Simulation summary

According to DFT (PBE), the Sc2In2AlN5(100) surface (space group No. 12) (18.3 Å film) has a workfunction of 4.78 eV.
At the r2SCAN meta-GGA level, the (010) surface of TiNbGe4 (space group Amm2) (7.4 Å film) shows a workfunction of 4.59 eV.
At the DFT (PBE) level, the Si2CGe(11-20) surface (space group No. 160) (6.8 Å film) shows a workfunction of 4.46 eV.
At the WC level, the 4H-metallic silver(0001) surface (space group No. 194) (11.7 Å film) (remark: doubtful: the k-mesh, or the interpolation on it, may be too coarse) shows a workfunction of 4.58 eV. In the lab, Ag (phase not stated) shows a work function of 4.3 eV (vacuum work function).
At the RPBE level, the WGeSi(001) surface (space group No. 63) (11.6 Å film) shows a workfunction of 4.26 eV.
At the DFT (PBEsol) level, the PbSn(11-20) surface (space group No. 166) (8.5 Å film) shows a workfunction of 3.83 eV.
According to DFT (PBE), the (0001) surface of Pt2Si3 (space group P63/mmc) (18.1 Å film) has a workfunction of 4.32 eV.
At the DFT (PBEsol) level, the TaVC(11-20) surface (space group No. 156) (4.5 Å film) shows a workfunction of 3.77 eV.
At the DFT (PBE) level, a film, in (100) orientation, of MnFeGe4 (about 9 Å thick) shows a workfunction of 4.50 eV.
At the DFT (PBEsol) level, the Ga5AsSb4(100) surface (space group No. 82) (4.8 Å film) shows a workfunction of 4.32 eV.
At the DFT (PBE) level, the CsCl-type YCu(110) surface (7.3 Å film) shows a workfunction of 3.23 eV.
At the DFT (PBE) level, the RuAl2Co(110) surface (space group No. 225) (4.1 Å film) shows a workfunction of 4.88 eV.
According to DFT (PBEsol), the GaVC2(11-20) surface (space group No. 160) (4.9 Å film) has a workfunction of 4.12 eV.
At the r2SCAN meta-GGA level, the (010) facet of InS (indium(II) sulfide) (space group No. 58) (16.0 Å film) shows a workfunction of 4.58 eV.
According to revPBE, the TiNbSiGe(010) surface (space group No. 8) (7.2 Å film) has a workfunction of 4.06 eV.
According to DFT (PBEsol), Sb on the Zr site in a sheet of TiZrNTe2 (1 in 7) (remark: doubtful) has a workfunction of 4.21 eV.
According to DFT (PBE), a sheet of WTiTe4 has a workfunction of 4.98 eV.
According to DFT (PBE), a film, in (100) orientation, of WP (tungsten monophosphide) (about 9 Å thick, with C for the outermost P) has a workfunction of 4.98 eV.
At the DFT (PBEsol) level, a film, in (11-20) orientation, of NiSe (nickel monoselenide) (about 10 Å thick, with Te for the outermost Se) shows a workfunction of 4.59 eV.
At the r2SCAN meta-GGA level, Bi on the Mo site (site 2 of 3) in a sheet of TaMo3Se8 (1 in 9) shows a workfunction of 5.39 eV.
According to DFT-LDA, a free-standing 2D crystal of VSe2 (vanadium(IV) selenide) (space group No. 164) (3 layers) has a workfunction of 5.35 eV. In the lab, VSe2 (P-3m1) shows a work function of 5 eV (film, 1 layer, 300 K, synchrotron photoemission).
At the DFT (PBE) level, the (001) surface of Ni3Al4 (space group C2/m) (9.1 Å film) shows a workfunction of 4.44 eV.
At the DFT (PBE) level, the (11-20) facet of SnP (tin monophosphide) (space group No. 164) (6.2 Å film) shows a workfunction of 4.36 eV.
According to DFT (PBE), the LiMg2Pt(110) surface (space group No. 225) (9.0 Å film) has a workfunction of 3.84 eV.
According to r2SCAN meta-GGA, the orthorhombic ruthenium diboride(100) surface (7.1 Å film) has a workfunction of 4.87 eV.
According to DFT (PBEsol), the rock-salt hafnium(IV) carbide(110) surface (4.9 Å film) has a workfunction of 3.65 eV. Measurements on HfC (Fm-3m) find a work function of 4.63 eV.
According to r2SCAN meta-GGA, the RuAl2(100) surface (space group No. 139) (15.6 Å film) has a workfunction of 4.40 eV.
At the DFT (PBEsol) level, the IrPtGe2(010) surface (space group No. 31) (11.0 Å film) shows a workfunction of 4.90 eV.
According to optB88-vdW, a free-standing 2D crystal of TaWS4 (space group No. 51) (2 layers) has a workfunction of 6.09 eV.
At the DFT (PBE) level, the TiNb2CN2(10-10) surface (space group No. 164) (10.7 Å film) shows a workfunction of 4.01 eV.
According to DFT-LDA, the Ta2AsP(010) surface (space group No. 44) (10.2 Å film) has a workfunction of 4.93 eV.
At the DFT (PBE) level, a free-standing 2D crystal of PdNb2S3Se3 (space group No. 8) (2 layers) (remark: doubtful) shows a workfunction of 5.34 eV.